Sr5Sn2 intermetallic (C2/c) by PET-OMat-S (machine-learned potential) (remark: without LO-TO splitting) => top zone-centre optical mode 126 cm^-1
Cl4Cs2I2Pd (I4/mmm) by HSE06 hybrid DFT => calculated largest gap near E_F 1.712 eV, calculated energy separation between the highest filled and lowest empty states 1.712 eV
Sr6AgIn (C2/m), neutral H interstitial, 32-atom cell, from the pure elements by MS0 (remark: doubtful: it includes the strain energy of another functional's geometry) => defect formation enthalpy ΔH_f -0.84 eV
Ba2MgAu6Si (R-3m) by SevenNet-0 (machine-learned potential) => elastic tensor component C44 15.12 GPa, Poisson's ratio (Voigt–Reuss–Hill average) 0.386, speed of sound (longitudinal, polycrystalline) 2.953 km/s, transverse wave speed c_T in a polycrystalline solid 1.275 km/s, Θ_D (elastic) 145.6 K
lanthanum iron silicide LaFeSi2 (Cmcm), (001)-oriented surface, 6.0 Å slab by PBEsol+DMFT => largest long-lived d-shell local moment in the paramagnetic state 1.563 Bohr magnetons, largest instantaneous d-shell magnetic moment 2.154 Bohr magnetons, quasiparticle mass enhancement 3.114
barium palladium germanide Ba3Pd2Ge4 (C2/m) by r2SCAN meta-GGA => DOS near E_F (about ±0.2 eV) 0.486 states/eV per atom
ordered CdS0.5Se0.5 (110) (I41/amd), 7.8 Å slab by HSE06 hybrid DFT (remark: doubtful: this k-mesh is coarse for a metal) => ionization potential (IP) 5.58 eV
LaPdPt3Al3 (P2/m) by WC (remark: doubtful: it includes the strain energy of another functional's geometry) => formation energy per atom -1.00 eV per atom
NaCl-type AsIn, W_In, substituted fraction x = 1/16 by r2SCAN meta-GGA (remark: doubtful) => ΔE_sub 1.22 eV
thallium palladium mercury chloride Tl2PdHgCl6 (C2/m), (010)-oriented surface, 10.2 Å slab by HSE12s => ionization potential (IP) 7.46 eV
SnSSe, sheet by MS0 (remark: doubtful: the cell isn't fully relaxed) => ionization potential (IP) 6.58 eV
Ni4Cu intermetallic (I4/m), (110)-oriented surface, 3.9 Å slab by PBEsol+DMFT => largest long-lived d-shell local moment in the paramagnetic state 0.713 Bohr magnetons, largest instantaneous d-shell magnetic moment 1.024 Bohr magnetons, quasiparticle mass enhancement 3.921
chalcostibite CuS2Sb (Pnma), Pt_Cu, substituted fraction x = 1/8 by DFT (PBEsol) => ΔE_sub 0.98 eV
CrAl12 intermetallic (Im-3), (001)-oriented surface, 11.2 Å slab by DFT-LDA (remark: doubtful: it includes the strain energy of another functional's geometry) => surface energy σ 1.45 J m-2
strontium tin oxide Sr2SnO4 (P42/ncm), Pb_Sn, substituted fraction x = 1/4 by DFT-LDA => calculated largest gap near E_F 2.289 eV, calculated energy separation between the highest filled and lowest empty states 2.289 eV [expt.: undoped Sr2SnO4 (Cmce): optical gap = 4.6 eV (roughly, at an unstated temperature, by optical absorption)]
tantalum tungsten molybdenum sulfide Ta2W2MoS10 (Cm) by r2SCAN+SOC (remark: doubtful: it includes the strain energy of another functional's geometry) => formation energy per atom -1.05 eV per atom